DFT results

[hybrid DFT (HSE06)] HgPb4S2Se3 in R3m, No. 160: density = 6.201 g/cm^3, mean distance to the closest neighbouring atom = 2.780 Å, lattice parameter along the a axis = 4.292 Å, c-axis lattice parameter = 67.00 Å, average nearest-neighbor distance at the 4-coordinate Pb site = 2.946 Å
[DFT (r2SCAN)] Au3PSe4 in Pmn21, No. 31: density = 7.867 g/cm^3, mean distance to the closest neighbouring atom = 2.357 Å, lattice parameter along the a axis = 7.932 Å, unit cell dimension b = 7.349 Å, c-axis lattice parameter = 6.791 Å, average nearest-neighbor distance at the 6-coordinate Au site = 2.843 Å
[DFT (r2SCAN)] CoCu8 in I4/mmm: density = 9.116 g/cm^3, mean distance to the closest neighbouring atom = 2.524 Å, lattice parameter along the a axis = 7.575 Å, c-axis lattice parameter = 3.602 Å, average nearest-neighbor distance at the 12-coordinate Co site = 2.533 Å
[DFT (r2SCAN)] MoO3 in P6322: density = 5.076 g/cm^3, mean distance to the closest neighbouring atom = 1.903 Å, lattice parameter along the a axis = 4.912 Å, c-axis lattice parameter = 4.506 Å, average nearest-neighbor distance at the 6-coordinate Mo site = 1.903 Å; vs expt.: MoO3 (molybdite, Pnma): density 4.71 g/cm³ (299 K, X-ray density)
[DFT (r2SCAN)] HfSSe in Pnma: density = 7.460 g/cm^3, mean distance to the closest neighbouring atom = 2.631 Å, lattice parameter along the a axis = 9.767 Å, unit cell dimension b = 3.898 Å, c-axis lattice parameter = 6.771 Å, average nearest-neighbor distance at the 7-coordinate Hf site = 2.680 Å
[DFT (r2SCAN)] Ba2MgInAu4Zn4 in C2/m: density = 8.884 g/cm^3, mean distance to the closest neighbouring atom = 2.812 Å, lattice parameter along the a axis = 17.30 Å, unit cell dimension b = 4.523 Å, c-axis lattice parameter = 7.834 Å, conventional unit-cell parameter β = 116.8 degrees
[hybrid DFT (HSE06)] Mg4HgSSe4 in R3m, No. 160: density = 4.088 g/cm^3, mean distance to the closest neighbouring atom = 2.550 Å, lattice parameter along the a axis = 4.206 Å, c-axis lattice parameter = 51.37 Å, average nearest-neighbor distance at the 4-coordinate Mg site = 2.558 Å
[DFT (r2SCAN)] Li6SbAs in P4/nmm, No. 129, 2/2 superlattice: density = 3.130 g/cm^3, mean distance to the closest neighbouring atom = 2.713 Å, c-axis lattice parameter = 12.71 Å, average distance from Sb to its 8 nearest neighbors = 2.797 Å, average distance from As to its 8 nearest neighbors = 2.683 Å
[DFT (r2SCAN)] GaNi3Si2 in P6/mmm, No. 191: density = 6.467 g/cm^3, mean distance to the closest neighbouring atom = 2.362 Å, lattice parameter along the a axis = 4.888 Å, c-axis lattice parameter = 3.747 Å, average nearest-neighbor distance at the 6-coordinate Ga site = 2.444 Å
[DFT (r2SCAN)] AlPt3 in P-6m2, No. 187: density = 16.96 g/cm^3, mean distance to the closest neighbouring atom = 2.597 Å, lattice parameter along the a axis = 2.836 Å, c-axis lattice parameter = 8.604 Å, average nearest-neighbor distance at the 12-coordinate Pt site = 2.803 Å; vs expt.: AlPt3 (phase not stated): density 17.453 g/cm³ (X-ray)
[hybrid DFT (HSE06)] Hf3TiRu2Pt2Sb4 in C2: density = 11.30 g/cm^3, mean distance to the closest neighbouring atom = 2.670 Å, lattice parameter along the a axis = 13.94 Å, unit cell dimension b = 6.261 Å, c-axis lattice parameter = 6.258 Å, conventional unit-cell parameter β = 116.5 degrees
[DFT (PBEsol)] Zn2LiNa3Ge2Se8 in P1, No. 1: density = 3.921 g/cm^3, mean distance to the closest neighbouring atom = 2.468 Å, lattice parameter along the a axis = 6.640 Å, unit cell dimension b = 6.896 Å, c-axis lattice parameter = 9.098 Å, average distance from Li to its 4 nearest neighbors = 2.670 Å
[DFT (r2SCAN)] Al2Se5 in I4/m, No. 87: density = 4.217 g/cm^3, mean distance to the closest neighbouring atom = 2.453 Å, lattice parameter along the a axis = 7.430 Å, c-axis lattice parameter = 6.403 Å, average distance from Al to its 4 nearest neighbors = 2.416 Å
[DFT (r2SCAN)] AgAl2BaSi in I4mm, No. 107: density = 4.887 g/cm^3, mean distance to the closest neighbouring atom = 2.791 Å, lattice parameter along the a axis = 4.376 Å, c-axis lattice parameter = 11.61 Å, average nearest-neighbor distance at the 4-coordinate Al site = 2.662 Å
[DFT (r2SCAN)] PdSn3Ba in I4mm, No. 107: density = 7.299 g/cm^3, mean distance to the closest neighbouring atom = 2.873 Å, lattice parameter along the a axis = 4.926 Å, c-axis lattice parameter = 11.25 Å, average first-shell bond length around the Sn site = 2.698 Å; vs expt.: a = 4.879 Å (X-ray powder diffraction)
[DFT (r2SCAN)] GaAuPdHf in F-43m, No. 216: density = 13.48 g/cm^3, mean distance to the closest neighbouring atom = 2.805 Å, lattice parameter along the a axis = 6.478 Å, average nearest-neighbor distance at the 8-coordinate Au site = 2.805 Å
[DFT (r2SCAN)] Pd2RbCs3Te4 in C2, No. 5: density = 5.243 g/cm^3, mean distance to the closest neighbouring atom = 3.125 Å, lattice parameter along the a axis = 9.327 Å, unit cell dimension b = 11.17 Å, c-axis lattice parameter = 8.170 Å, conventional unit-cell parameter β = 116.1 degrees
[DFT (r2SCAN)] SnGaIn4Sc6 in I4/mmm, No. 139: density = 5.847 g/cm^3, mean distance to the closest neighbouring atom = 3.082 Å, lattice parameter along the a axis = 4.523 Å, c-axis lattice parameter = 25.47 Å, average distance from Ga to its 12 nearest neighbors = 3.088 Å, average distance from Sn to its 12 nearest neighbors = 3.088 Å
[hybrid DFT (HSE06)] LiAlO2 (lithium aluminum oxide) in R-3m, No. 166: density = 2.831 g/cm^3, mean distance to the closest neighbouring atom = 1.791 Å, lattice parameter along the a axis = 2.861 Å, c-axis lattice parameter = 16.36 Å, average distance from Li to its 2 nearest neighbors = 1.747 Å; vs expt.: LiAlO2 (phase not stated): density 2.554 g/cm³
[DFT (r2SCAN)] TaPt2Cu in I4/mmm: density = 17.84 g/cm^3, mean distance to the closest neighbouring atom = 2.747 Å, lattice parameter along the a axis = 3.915 Å, c-axis lattice parameter = 7.708 Å, average nearest-neighbor distance at the 12-coordinate Ta site = 2.754 Å
[DFT (r2SCAN)] Mg2Ba2P2O in P63/mmc, No. 194: density = 4.011 g/cm^3, mean distance to the closest neighbouring atom = 2.470 Å, lattice parameter along the a axis = 4.456 Å, c-axis lattice parameter = 19.32 Å, average nearest-neighbor distance at the 3-coordinate P site = 2.661 Å
[DFT (r2SCAN)] Ga2NbTiAs2 in P4mm, No. 99: density = 7.028 g/cm^3, mean distance to the closest neighbouring atom = 2.604 Å, lattice parameter along the a axis = 3.580 Å, c-axis lattice parameter = 7.930 Å, average nearest-neighbor distance at the 8-coordinate Ga site = 2.679 Å
[DFT (r2SCAN)] RbNiSe2 in I-4m2: density = 4.917 g/cm^3, mean distance to the closest neighbouring atom = 2.592 Å, lattice parameter along the a axis = 4.078 Å, c-axis lattice parameter = 12.27 Å, average nearest-neighbor distance at the 4-coordinate Ni site = 2.276 Å
[DFT (r2SCAN)] InScN2 in Pmmn, No. 59: density = 6.455 g/cm^3, mean distance to the closest neighbouring atom = 2.258 Å, lattice parameter along the a axis = 3.260 Å, unit cell dimension b = 4.596 Å, c-axis lattice parameter = 6.448 Å, average nearest-neighbor distance at the 6-coordinate In site = 2.321 Å
[DFT (r2SCAN)] Cd2Zn2Se2TeS in P1, No. 1: density = 5.348 g/cm^3, mean distance to the closest neighbouring atom = 2.474 Å, lattice parameter along the a axis = 5.964 Å, unit cell dimension b = 5.977 Å, c-axis lattice parameter = 7.186 Å, average nearest-neighbor distance at the 4-coordinate Zn site = 2.480 Å
[DFT (r2SCAN)] SnNi in Pm-3m, No. 221: density = 9.294 g/cm^3, mean distance to the closest neighbouring atom = 2.741 Å, lattice parameter along the a axis = 3.165 Å, average nearest-neighbor distance at the 8-coordinate Sn site = 2.741 Å
[DFT (r2SCAN)] NbNa7O6 in R3, No. 146: density = 3.207 g/cm^3, mean distance to the closest neighbouring atom = 2.151 Å, lattice parameter along the a axis = 6.400 Å, c-axis lattice parameter = 15.32 Å, average nearest-neighbor distance at the 6-coordinate Nb site = 2.040 Å
[DFT (PBEsol)] SnCoZn2 in P63/mmc, No. 194: density = 8.344 g/cm^3, mean distance to the closest neighbouring atom = 2.464 Å, lattice parameter along the a axis = 4.225 Å, c-axis lattice parameter = 7.939 Å, average nearest-neighbor distance at the 11-coordinate Zn site = 2.772 Å
[DFT (r2SCAN)] HgZn3Mg4As4 in P1, No. 1: density = 5.226 g/cm^3, mean distance to the closest neighbouring atom = 2.560 Å, lattice parameter along the a axis = 4.785 Å, unit cell dimension b = 7.798 Å, c-axis lattice parameter = 7.956 Å, average first-shell bond length around the Mg site = 3.091 Å
[DFT (PBEsol)] Sr4HfGe3O12 in P-1: density = 6.693 g/cm^3, mean distance to the closest neighbouring atom = 2.037 Å, lattice parameter along the a axis = 5.466 Å, unit cell dimension b = 5.467 Å, c-axis lattice parameter = 7.794 Å, average nearest-neighbor distance at the 8-coordinate Sr site = 2.674 Å
[DFT (r2SCAN)] BiAuOTe in Cmme, No. 67: density = 10.45 g/cm^3, mean distance to the closest neighbouring atom = 2.524 Å, lattice parameter along the a axis = 5.747 Å, unit cell dimension b = 5.804 Å, c-axis lattice parameter = 10.47 Å, average nearest-neighbor distance at the 2-coordinate Te site = 2.676 Å
[r²SCAN+rVV10] Sn4Se5Te3 in P3m1: density = 6.398 g/cm^3, mean distance to the closest neighbouring atom = 2.890 Å, lattice parameter along the a axis = 3.947 Å, c-axis lattice parameter = 24.09 Å, average nearest-neighbor distance at the 6-coordinate Sn site = 2.914 Å